Computed values

With r²SCAN, we obtain for intermetallic W₄Cu in I4/m a volume of 15.2 Å³ per atom.
With r²SCAN, we obtain for Ba₃Ga₄O₉ (barium gallium oxide) in R3̄m a calculated smallest direct gap of 2.860 eV.
Calculations on ZrSn₃O₈ (zirconium tin oxide) in Pmmm with PET-OMat-S (machine-learned potential) yield a volume of 12.8 Å³ per atom.
Calculations on CuSCO₃F₃ in R3̄ with r²SCAN+D3(BJ) yield a hole mass (harmonic mean over directions) of 5.457 m_e and a highest zone-centre vibration of the computed cell of 1185 cm⁻¹.
With MS-PBEl, we obtain for intermetallic WCu₄Al in Cmmm a formation energy of 0.11 eV per atom.
With HSE06, we obtain for Cs₂TeO₄ in I4/mmm a density of 5.778 g/cm³, a mean distance to the nearest neighbour of 2.196 Å, a lattice constant a of 4.019 Å, a lattice constant c of 16.28 Å and a mean distance from the Cs site to its 9 nearest neighbours of 3.143 Å.
With LDA, we obtain for intermetallic IrCu₃ in P6̄m2 a volume of 12.0 Å³ per atom.
With LDA, we obtain for intermetallic Zr₂MoAu in Fm3̄m a lowest optical phonon at the zone centre (negative if imaginary) of 135.7 cm⁻¹.
Calculations on Ta2Ru3 in I4/mmm with r²SCAN+SOC yield a calculated band gap of 0.00 eV.
Calculations on intermetallic TiMn₃Au₈ in Immm with PBEsol (remark: doubtful: it relaxed to a cell whose proportions differ from the given one's by over 8%) yield a bulk modulus of 157 GPa.
Calculations on intermetallic LaInAl₃ in I4mm with r²SCAN yield a resistivity times mean free path, ρλ (along c) of 11.34 10⁻¹⁶ Ω m².
With r²SCAN+D3(BJ), we obtain for Zr₂TiS₃H₃Br₃ in Cm a volume of 17.2 Å³ per atom.
With PET-OMAD-S (machine-learned potential), we obtain for In₂Al₃N₃P₂ in R3m a bulk modulus of 111 GPa.
Calculations on Al₂TaC₃ (aluminum tantalum carbide) in P3̄m1 with PBEsol yield a volume of 10.2 Å³ per atom.
With HSE06, we obtain for ordered Cs₀.₅Na₀.₅S in Imm2 a calculated smallest direct gap of 2.742 eV.
With r²SCAN, we obtain for intermetallic PdAuZn in Cm (-2.25% equibiaxial strain in (001), other strain components zero) a mean distance to the nearest neighbour of 2.626 Å, a shortest distance from Zn to its first shell of neighbours of 2.587 Å and a longest distance from Zn to its first shell of neighbours of 2.962 Å.
As measured, YTaO4 (P2/c) has an optical gap of 5.1 eV (at an unstated temperature, from absorption and luminescence, on a powder). With TASK, we obtain for M'-type YTaO₄ ([010]–[100] shear strain: +3%) a calculated band gap of 5.29 eV.
Calculations on LiNbF6 in C2/m with DD-PBE0+SOC yield a calculated band gap of 10.81 eV.
With PBEsol, we obtain for Ti2BiSbAs2 in Cm a density of states within about 0.4 eV of the Fermi level of 0.377 states/eV per atom, a highest zone-centre vibration of the computed cell of 308.9 cm⁻¹ and an energy of mixing from Ti2BiSb3 and Ti2BiAs3 in the Fmm2 structure of 9.740 meV/atom.
Calculations on Ga₃B₄P₇ in I4̄m2 (-1% (100) biaxial strain) with PBEsol yield a lowest optical phonon at the zone centre (negative if imaginary) of 80.28 cm⁻¹.
Calculations on ordered Sn₀.₂₅Si₀.₂₅Ge₀.₅ in Pm (uniaxially strained by +2% along [010]) with OFR2 yield a volume of 24.8 Å³ per atom.
Calculations on Na₂CdGeSe₄ in I4̄ with PBEsol yield a volume of 28.1 Å³ per atom.
With PBEsol, we obtain for 2H-YCuO₂ in P6₃/mmc (-0.5% (0001) biaxial strain) a volume of 14.9 Å³ per atom.
Calculations on Cs2RbKS2 in P-4m2 with LDA (remark: doubtful) yield a hole mass (harmonic mean over directions) of 2.176 m_e.
With LDA, we obtain for NaCd₂AlSe₃S in Cm a formation energy of -0.82 eV per atom.
When unstrained GaN (P63mc) is measured, the band gap is 3.42 eV (direct). Calculations on wurtzite GaN (+3% (112̄0) biaxial strain) with GLLB-SC yield a calculated band gap of 2.50 eV.
Calculations on La₅AgS₈ (lanthanum silver sulfide) in F4̄3m with PET-MAD-S 1.6 (machine-learned potential) yield a lowest optical phonon at the zone centre (negative if imaginary) of 30.31 cm⁻¹.
Calculations on Rb₂KPdCl₄F₂ in C2/m with HSE06 yield a calculated band gap of 0.00 eV.
With r²SCAN, we obtain for MnAl in Cmcm a lowest optical phonon at the zone centre (negative if imaginary) of 96.24 cm⁻¹.
Calculations on rhombohedral NiF₃ in R3̄c with HSEsol yield a calculated band gap of 0.00 eV.
With WC, we obtain for Ti₃HfC₃N in Amm2 (remark: doubtful: it includes the strain energy of another functional's geometry) a formation energy of -1.29 eV per atom.
With HSE06, we obtain for NbTa₅C₆ (niobium tantalum carbide) in P3̄m1 a density of states within about 0.4 eV of the Fermi level of 0.274 states/eV per atom.